- tetragonal Cd2MgS2Se [I-4m2], +1.6% biaxial strain in the (001) plane: DFT-HSE06 calculated band-gap energy 2.41 eV
- rhombohedral BiLuO3 [R-3], at 2 GPa: PET-OMAD-S (machine-learned potential) mean atomic volume 14.5 Å³ per atom
- rhombohedral lanthanum ferrite [R-3c], at 5 GPa: DFT-PBEsol mean density of states in a window of roughly ±0.2 eV centred on E_F 0.562 states/eV per atom, spin polarization near the Fermi level -61.07 %, largest local spin magnetic moment μ_spin 2.302 Bohr magnetons; vs expt.: LaFeO3 (orthorhombic perovskite, Pnma) at ambient pressure: ordered moment = 4.6 μB (for Fe)
- hexagonal Al4MgSr [P6/mmm]: DFT-r2SCAN mean atomic volume 22.4 Å³ per atom
- trigonal Pd2ZrLuSb2 [P-3m1], on the lattice of LaZrPd2Sb2: PBEsol+SOC mean density of states in a window of roughly ±0.2 eV centred on E_F 0.620 states/eV per atom
- Ta3Ti2CN4 [P3m1]: DFT-r2SCAN mean atomic volume 10.6 Å³ per atom
- cubic Ga2ScLa [Fm-3m]: DFT (LDA) mean atomic volume 21.5 Å³ per atom
- BaZn [Cmcm]: DFT (LDA) (remark: doubtful: it includes the strain energy of another functional's geometry) energy per atom referenced to the CsCl-type structure -30.20 meV/atom
- tetragonal AgPd5 [P4/mmm]: MACE-MPA-0 (machine-learned potential) mean atomic volume 15.9 Å³ per atom
- alpha-titanium [P63/mmc], +4.5% shear strain between [11-20] and [1-100]: DFT-PBEsol frequency of the lowest Γ-point optical mode (negative values denote imaginary frequencies) 123.7 cm^-1
- In2Se [Cmcm]: DFT-PBEsol ΔE_f -0.29 eV atom⁻¹
- Nb3W [Fm-3m]: DFT-r2SCAN unit cell dimension a 6.523 Å, crystal density 11.07 g/cm³, average nearest-neighbor distance 2.824 Å
- Rb2PdHg2Cl8 [C2/m], +2.25% shear strain between [010] and [001]: DFT-PBEsol static dielectric constant κ 8.9
- CuAl2AsS2 [I-4m2]: DFT-PBEsol frequency of the lowest Γ-point optical mode (negative values denote imaginary frequencies) 75.34 cm^-1
- tetragonal AlW4Ge [I422], on the lattice of Ta4AlGe: DFT-PBEsol calculated band-gap energy 0.00 eV
- NaLuPoTe [R-3m]: DFT-HSE06 calculated band-gap energy 1.61 eV
- tetragonal AgPt3Ru2 [P4/mmm]: vdW-DF2 mean density of states in a window of roughly ±0.2 eV centred on E_F 1.333 states/eV per atom
- Li2LaInO4 [I-42m]: HSEsol calculated band-gap energy 4.73 eV
- monoclinic AlAgSe2O8 [C2/m]: DFT-r2SCAN calculated band-gap energy 2.38 eV
- trigonal Ti2HfS3Se3 [P3m1]: PBEsol+SOC mean density of states in a window of roughly ±0.2 eV centred on E_F 0.224 states/eV per atom
- tetragonal GaAlNaLiS4 [I-4]: revTPSS ΔE_f -1.13 eV atom⁻¹
- cubic Cs3PS4 [I-43m]: PET-MAD-S 1.6+D3(BJ) (machine-learned potential) ΔE_f -1.21 eV atom⁻¹
- monoclinic Bi3Sc6SbTe2 [C2]: DFT-r2SCAN crystal density 6.698 g/cm³, average nearest-neighbor distance 2.941 Å, unit cell dimension a 7.284 Å, unit cell dimension b 12.62 Å, c lattice constant 7.284 Å, cell angle beta (conventional cell) 109.4 degrees
- orthorhombic InLaSe2 [Amm2]: DFT-PBEsol (remark: without LO-TO splitting) highest Γ-point phonon frequency 194 cm^-1